Within PBE+D3(BJ), FeZnAsCl (No. 8) (+2.4% biaxial strain in (001), no Poisson relaxation) is found to have a largest spin moment on one atom of 3.207 μB, an energy relative to the unstrained cell of 7.580 meV/atom and a mean in-plane stress, positive in tension of 2.304 GPa.

FeMnO$_2$ (No. 12) was studied in PBEsol, where its largest spin moment on one atom equals 4.180 μB.

Within PBE, Nb5Ni4Cu4 (I4/m) is found to have a largest spin moment on one atom of 0.000 μB.

Within r2SCAN, spinel MnO$_2$ is found to have a largest spin moment on one atom of 2.960 μB. In the lab, MnO2 (P42/mnm) shows an ordered moment of 2.34 μB (for Mn).